Formula	Space group	Method	V/N [A^3/atom]	experimental value
AlAu₇Cu₂O₂Pt	P3m1	r²SCAN	15	-
BLaN₂	P2₁	r²SCAN	13	BLaN2 (P-1): volume 12.64 Å³/atom (diffraction)